DFT results

Co$_{4}$Hf$_{5}$Ni in P4/mmm by PBEsol -> net moment 0.00 μB per atom
ordered Cd$_{0.1}$Zn$_{0.9}$ in Amm2, at 2.5 GPa by r²SCAN -> longest distance from Cd to its first shell of neighbours 2.940 Å, change in volume -2.687 %
GaInO$_{4}$Zn in R3m, -3% strain applied along the [0001] axis by MACE-MPA-0 (machine-learned potential) -> volume 12.1 Å³ per atom
ordered NbS$_{0.75}$Se$_{1.25}$ in P3m1 by PBE+D3(BJ) -> volume 19.7 Å³ per atom
Rb2PbSnBr6 in P4/mmm by revPBE+D3(BJ) -> hole mass (harmonic mean over directions) 0.093 m_e
SSeZr, atomically thin sheet by PBE -> energy of formation -1.46 eV per atom
AlIn$_{2}$N$_{3}$ in Cmc2$_{1}$, at 20 GPa by PBEsol+D3(BJ) -> volume 12.2 Å³ per atom
AlAu$_{2}$GaS$_{4}$ in I$\bar{4}$, at 6 GPa by PBE -> theoretical band gap 0.55 eV
Br$_{2}$Pb in P$\bar{3}$m1 by LDA -> volume 32.5 Å³ per atom [expt.: Br2Pb (Pnma): volume 30.34 Å³/atom (diffraction)]
PtS$_{4}$Se$_{2}$Sn$_{2}$, atomically thin sheet, in-plane strain: +0.8%, biaxial by PET-MAD-S 1.6 (machine-learned potential) -> lowest optical phonon at the zone centre (negative if imaginary) 56.31 cm⁻¹
Ba3Ti2PbO9 in Amm2, at 16 GPa by PBE (remark: doubtful) -> hole mass (harmonic mean over directions) 1.329 m_e
Mg$_{4}$O$_{9}$V$_{2}$ in P$\bar{3}$c1 by r²SCAN (remark: doubtful: it includes the strain energy of another functional's geometry) -> energy of formation -2.78 eV per atom
HfSe$_{8}$Ti$_{2}$V in Pmmm by HSE06 -> largest spin moment on one atom 1.749 μB
GeHfNZr in R3m by PET-MAD-S 1.6 (machine-learned potential) -> energy of formation -1.26 eV per atom
AsBi$_{7}$Se$_{4}$ in P3m1 by PBE+D3(BJ) -> volume 29.1 Å³ per atom
GeO$_{8}$SiW$_{2}$ in Cmm2 by PBE -> theoretical band gap 0.00 eV